DFT results

When KN3 [R-3m] is calculated with PBEsol (remark: without LO-TO splitting), the ω_max(Γ) is 2171 cm⁻¹. As measured, KN3 (I4/mcm) has a highest zone-centre phonon of 2002 cm⁻¹ (infrared).